| formula | space group | case | method | volume [Å³ per atom] | measured |
|---|---|---|---|---|---|
| Sc₃Pt₂Au | P4/mmm | - | hybrid DFT (HSE06) | 18 | - |
| ReRh₂ | Cmcm | at 2.5 GPa | PET-OMat-S (machine-learned potential) | 14 | - |
| Al₂B₃N₅ | I4̄m2 | -2% biaxial strain in the (100) plane | DFT-PBEsol | 7 | - |
| SrAu4P2 | R-3m | - | HISS | 20 | - |
| FeCo2PdN | P4/mmm | - | MACE-MPA-0 (machine-learned potential) | 11 | - |
| Ge₂Si | Imm2 | -3% uniaxial strain along [001] | DFT (r2SCAN) | 21 | - |
| MgTe | R-3m | +1% biaxial strain in the (0001) plane | DFT (LDA) | 31 | unstrained MgTe (P63mc): volume = 32.42 Å³/atom (diffraction) |
| orthorhombic silver aluminate | - | +3% uniaxial strain along [001] | DFT (r2SCAN) | 13 | unstrained AgAlO2 (Pna21): volume = 12.73 Å³/atom (diffraction) |